With r2SCAN, we obtain for monoclinic BaHg2Sn2 in No. 12 a density of 8.60 g/cm^3, an energy relative to competing phases of -26 meV per atom, an E_coh per atom of 2.36 eV atom⁻¹ and a DOS(E_F) of 0.19 per eV per atom.
Calculations on La2TiN3H in Immm with r2SCAN yield a magnetization M of 0.00 Bohr magnetons per atom.
Calculations on monoclinic ZnIrF7 in No. 12 with PBE yield a calculated minimum direct band gap of 0.41 eV.
Calculations on orthorhombic LaNiSn in No. 62 with r2SCAN yield a density of 7.81 g/cm^3, an energy relative to competing phases of 3 meV per atom, an E_coh per atom of 4.60 eV atom⁻¹ and a DOS(E_F) of 0.68 per eV per atom.
Calculations on cryolite-type Na3LuF6 in P21/c with r2SCAN yield a density of 4.33 g/cm^3, an energy relative to competing phases of 42 meV per atom and an E_coh per atom of 4.79 eV atom⁻¹.
Calculations on tetragonal Cs2SnI2Br4 in No. 139 with an optimally tuned hybrid with spin-orbit coupling yield a calculated E_g of 2.51 eV. As measured, Cs2SnI2Br4 (alloy, Fm-3m) has an optical gap of 1.63 eV (film, UV-vis-NIR absorption edge).
With r2SCAN, we obtain for orthorhombic CaRhIn in No. 62 an average volume per atom of 21.8 Å³ per atom.
Calculations on orthorhombic LaGdCuO4 in No. 63 with r2SCAN yield a formation enthalpy of -2.86 eV atom⁻¹.
Calculations on tetragonal CsTlAu2Br6 in No. 119 with HSEsol yield a calculated E_g of 0.97 eV.
Calculations on trigonal SrAlAsS in No. 156 with HSE06 yield a calculated E_g of 2.45 eV.
Calculations on Ir3PdP in P4/nmm with r2SCAN yield a magnetization M of 0.00 Bohr magnetons per atom.
Calculations on rhombohedral Cs2CoPdF6 in No. 166 with r2SCAN+U yield a density of 5.31 g/cm^3 and an energy relative to competing phases of 17 meV per atom.